SCAN gives Si2TaZr (R-3m) a ΔEf of -0.36 eV/atom. r2SCAN gives ordered Sn0.125Ge0.125Si0.75 (P-42m) a theoretical bandgap energy of 0.32 eV. LDA gives C6Si5Ta (P3m1) a ΔEf of -0.10 eV/atom. PBE gives BPt3Y (Pm-3m) (fixed YRh3B cell) a near-Fermi-level density of states (DOS, window half-width ≈ 0.2 eV) of 0.566 states/eV per atom. PBE gives GePb (F-43m) (P = 4.5 GPa) (remark: doubtful) an enthalpy difference with respect to the NiAs-type structure of 85.68 meV/atom and a Fermi velocity averaged over the Fermi surface of 8.018 10⁵ m/s. r2SCAN predicts that CuH2KO2 (Pm) has an effective mass of electrons of 0.62 m₀. optB88-vdW gives C5Ge9Si2 (Pm) (P = 4 GPa) a volume per atom of 16.5 Å^3/atom. PBEsol gives PbV2O6 (Pnma) a volume per atom of 12.5 Å^3/atom. PET-MAD-S 1.6 (machine-learned potential) gives T-CuLa2O4 (I4/mmm) (-1% [001] uniaxial strain) a volume per atom of 13.3 Å^3/atom. In the lab, unstrained CuLa2O4 (Cmce) shows a volume of 13.58 Å³/atom (diffraction). PET-OMat-S (machine-learned potential) gives C4Si3Ta (Cm) (ε_biax = +1% in the (100) plane) a strain energy of 2.517 meV/atom and an average in-plane stress (σxx + σyy)/2 (tensile > 0) of 3.755 GPa. LDA predicts that h-Al2Ti has a volume per atom of 15.2 Å^3/atom. In the lab, it shows a volume of 16.09 Å³/atom (diffraction). GFN1-xTB (tight binding) predicts that GeSi2 (Imma) (at 6 GPa) (remark: doubtful: the gap is so narrow that the bands may be inverted) has an effective mass of electrons of 0.36 m₀. PBE gives Tb6Y4CoAl3 (P63/mmc) a cell length a of 9.515 Å and a lattice constant c of 9.654 Å. PBE predicts that C2HfN3Zr4 (R-3m) (+3.6% [0001] uniaxial strain) has a volume per atom of 12.7 Å^3/atom. PBE gives MnNi2Pt (Pmmm) (-0.5% [001] uniaxial strain) a theoretical bandgap energy of 0.00 eV. HSE06@PBE gives ordered Hg0.5Mg0.5S (P6_3mc) a theoretical bandgap energy of 1.73 eV. r2SCAN predicts that PbHgTe2 (R-3m) has a near-Fermi-level density of states (DOS, window half-width ≈ 0.2 eV) of 0.314 states/eV per atom and a Fermi velocity averaged over the Fermi surface of 6.168 10⁵ m/s. MACE-MPA-0 (machine-learned potential) predicts that AgBr4CuRb (P4_2/mmc) has an incompressibility of 16 GPa. PBE gives CuAsF4 (Cmmm) (remark: doubtful) a near-Fermi-level density of states (DOS, window half-width ≈ 0.2 eV) of 0.346 states/eV per atom. PBEsol gives N2TaW (P4/mmm) (remark: doubtful) a Fermi velocity averaged over the Fermi surface of 6.696 10⁵ m/s. rigid-ion Morse (force field) gives AlO3Sc perovskite (Pnma) (+3% [001] uniaxial strain) a strain energy of 8.709 meV/atom and a σ (uniaxial, tension positive) of 9.677 GPa. HSE06@PBE predicts that a 2D form of S3Sb2 (εxx = +4.8%, other strain components zero, x ∥ shortest lattice vector) has a theoretical bandgap energy of 0.83 eV. revTPSS predicts that FeO6RuSc2 (R3) has a magnetization M of 0.40 μB/atom. vdW-DF2 predicts that TiRu2IrO8 (P2/m) (-0.8% uniaxial strain along [100]) has a near-Fermi-level density of states (DOS, window half-width ≈ 0.4 eV) of 0.618 states/eV per atom, a strain energy of 0.194 meV/atom and a σ (uniaxial, tension positive) of -0.723 GPa.